We ran BLYP on Cs2ZnGe3Te8 (P212121) (remark: it relaxed far from the starting structure) and found that its ΔHf is -0.5 eV per atom.
We ran r2SCAN+rVV10 on RbAuCl4 (C2/c) and found that its cell length a is 12.205 Å, its cell parameter along the b axis is 5.757 Å, its lattice parameter c is 9.778 Å and its β is 100.93 deg. As measured, it has b = 5.902 Å (crystal structure determination, on the paper's own axes).